Simulation summary

β-GaSe [P63/mmc, no. 194], at 2 GPa by rev-vdW-DF2 (remark: without LO-TO splitting) => highest zone-center phonon frequency 309 cm⁻¹ [measured: GaSe (hexagonal layered (beta), P63/mmc) at ambient pressure: highest zone-centre phonon = 306.4 cm⁻¹ (single crystal, Raman scattering)]
SrNiZnGe2 [I4mm] by MACE-MPA-0 (machine-learned potential) (remark: without LO-TO splitting) => highest zone-center phonon frequency 217 cm⁻¹
Li8SF6 [R-3] by PET-MAD-S 1.6 (machine-learned potential) (remark: without LO-TO splitting) => highest zone-center phonon frequency 577 cm⁻¹
GaInP2O8 [C2, no. 5] by PBE0 (remark: without LO-TO splitting) => highest zone-center phonon frequency 1195 cm⁻¹
Sn5Ge4Si [Imm2] by PET-OMat-S (machine-learned potential) (remark: without LO-TO splitting) => highest zone-center phonon frequency 319 cm⁻¹
PdSb2 [Pnnm], +2.4% uniaxial strain along [010] by GGA-PBEsol (remark: without LO-TO splitting) => highest zone-center phonon frequency 197 cm⁻¹
SnPtPd2 [P4/mmm, no. 123], -4.5% biaxial strain in the (001) plane, other dimensions held by r2SCAN meta-GGA (remark: without LO-TO splitting) => highest zone-center phonon frequency 251 cm⁻¹
Sc4Se3STe2 [C2, no. 5] by GGA-PBEsol (remark: without LO-TO splitting) => highest zone-center phonon frequency 291 cm⁻¹
chalcopyrite ZnSiN2 by BEEF-vdW (remark: without LO-TO splitting) => highest zone-center phonon frequency 861 cm⁻¹
PbCdRhIr [F-43m, no. 216] by DFT-LDA (remark: without LO-TO splitting) => highest zone-center phonon frequency 170 cm⁻¹
SiGe4C [P3m1, no. 156], at 6 GPa by GGA-PBEsol (remark: without LO-TO splitting) => highest zone-center phonon frequency 664 cm⁻¹
GeSi6C [P3m1], on the lattice of SnSi6C by PET-OMat-S (machine-learned potential) (remark: without LO-TO splitting) => highest zone-center phonon frequency 579 cm⁻¹